Calculated properties

We ran r2SCAN+rVV10 on BaBe2Cl6 [C2] and found that its volume per atom is 23 Å³/atom.
When FeNiPtGe [#47] is calculated with r2SCAN, the volume per atom is 13 Å³/atom.
When AgCrGeS<sub>4</sub> [#74] is calculated with r2SCAN, the volume per atom is 19 Å³/atom.
When rock-salt TlCl [Fm-3m] is calculated with optB86b-vdW, the volume per atom is 33 Å³/atom. In the lab, TlCl (Pm-3m) shows a volume of 29.68 Å³/atom (diffraction).
When Tl<sub>4</sub>Ca<sub>2</sub>O<sub>3</sub> [#164] is calculated with r2SCAN, the volume per atom is 21 Å³/atom.
We ran r2SCAN+rVV10 on TlAgI<sub>2</sub> [#140] and found that its volume per atom is 33 Å³/atom. As measured, it has a volume of 33.30 Å³/atom (diffraction).
We ran r2SCAN on TiVH<sub>4</sub> [#123] and found that its volume per atom is 7 Å³/atom.
We ran r2SCAN on Y<sub>4</sub>PtGa<sub>12</sub> [#229] and found that its volume per atom is 19 Å³/atom.
When SnGeSe<sub>3</sub> [#36] is calculated with r2SCAN+rVV10, the volume per atom is 29 Å³/atom.
We ran r2SCAN on Ti<sub>3</sub>Os<sub>2</sub>BeGa<sub>3</sub> [#189] and found that its volume per atom is 15 Å³/atom.
We ran r2SCAN+rVV10 on AcAgO<sub>2</sub> [#166] and found that its volume per atom is 21 Å³/atom.
We ran r2SCAN on RbHTe [#186] and found that its volume per atom is 38 Å³/atom.
When NbTeCl<sub>3</sub> [#5] is calculated with r2SCAN+rVV10, the volume per atom is 30 Å³/atom.
When Rb<sub>4</sub>GeSi<sub>2</sub>Te<sub>6</sub> [#1] is calculated with r2SCAN, the volume per atom is 40 Å³/atom.
We ran r2SCAN on yavapaiite-type BaZr(PO<sub>4</sub>)<sub>2</sub> and found that its volume per atom is 15 Å³/atom.
We ran r2SCAN on RbCaF3 [I4/mcm] and found that its volume per atom is 17 Å³/atom. In the lab, RbCaF3 (Pm-3m) shows a volume of 17.56 Å³/atom (diffraction).